Calculated properties

ordered ZnS₀.₅Se₀.₅ (P3m1, No. 156), under uniaxial strain of +2.25% in the [0001] direction; hybrid DFT (HSE06); calculated smallest direct gap: 2.522 eV
Ba₂AsTaO₆ (Fm3̄m, No. 225); TASK; calculated smallest direct gap: 2.941 eV
Sr2AlAsO6 (Fm-3m); AM05; calculated smallest direct gap: 1.462 eV
CdZn₄S₃Te₂ (R3m, No. 160); PBEsol+U; calculated smallest direct gap: 0.410 eV
chalcostibite copper antimony disulfide, under biaxial strain of -2.4% in the (001) plane; hybrid DFT (HSE06); calculated smallest direct gap: 1.886 eV; energy relative to the unstrained cell: 7.806 meV/atom; mean in-plane stress, positive in tension: -2.559 GPa; vs measured: unstrained CuSbS2 (Pnma): smallest direct gap 1.6 eV (300 K, optical absorption)
orthorhombic WSnO₄, under biaxial strain of +0.5% in the (001) plane; DD-r2SCANH; calculated smallest direct gap: 2.786 eV; vs measured: unstrained WSnO4 (β, P213): optical gap 2.91 eV (powder, microcubes)
HP3-silicon disulfide, +1.12% shear deformation between [110] and [001]; HSE12; calculated smallest direct gap: 4.662 eV
In₃GaP₂Sb₂ (C2, No. 5), under biaxial strain of +1% in the (100) plane; hybrid DFT (HSE06); calculated smallest direct gap: 0.731 eV; energy relative to the unstrained cell: 1.494 meV/atom; mean in-plane stress, positive in tension: 0.833 GPa
Hf3Sn2S5Se5 (P3m1); HSE06+D3(BJ); calculated smallest direct gap: 1.936 eV; hole mass (harmonic mean over directions): 0.281 m_e
Sc4Al3N7 (R3m); hybrid DFT (HSE06); calculated smallest direct gap: 2.552 eV; hole mass (harmonic mean over directions): 0.448 m_e
Ge₂SiN₄ (Imma, No. 74), under biaxial strain of -1.5% in the (001) plane; hybrid DFT (HSE06); calculated smallest direct gap: 3.772 eV
NaIrTe₂ (R3m, No. 160); DFT (PBEsol); calculated smallest direct gap: 0.574 eV
magnesium tin nitride (I4₁/amd, No. 141); SG4; calculated smallest direct gap: 1.910 eV; vs measured: MgSnN2 (alloy, Fm-3m): band gap 2.3 eV
KNa₂LaI₆ (R3, No. 146), under biaxial strain of +1.5% in the (0001) plane; PBE0; calculated smallest direct gap: 5.298 eV
zinc-blende Si₀.₅Ge₀.₅, +2.25% strain along [110], no Poisson relaxation; DD-r2SCANH; calculated smallest direct gap: 2.105 eV
Pt4S3Se3Te2 (P3m1), on the lattice of Hf4S3Se3Te2; HSEsol (remark: doubtful: the gap is so narrow that the bands may be crossed or inverted); calculated smallest direct gap: 0.977 eV
SrCdO2 (P3121); M06-SX; calculated smallest direct gap: 3.040 eV
Sb₂SnSe₅ (P1, No. 1); GW (G₀W₀@HSE06); calculated smallest direct gap: 2.710 eV
BaCa₂P₂ (P3̄m1, No. 164); DFT (PBEsol); calculated smallest direct gap: 1.375 eV
Sr₂OPo (P4/nmm, No. 129); DD-RSH-CAM; calculated smallest direct gap: 3.095 eV
BeHgS2 (Cm), +1.5% biaxial strain in the (001) plane, other dimensions held; DFT (r2SCAN); calculated smallest direct gap: 1.439 eV
lithium indium oxide (R3̄m, No. 166); hybrid DFT (HSE06); calculated smallest direct gap: 4.128 eV
cubic aluminum antimonide; DD-RSH-CAM; calculated smallest direct gap: 2.010 eV; vs measured: smallest direct gap 2.2 eV (zincblende, 300 K)
TlO3Cl (R3m); WC; calculated smallest direct gap: 4.311 eV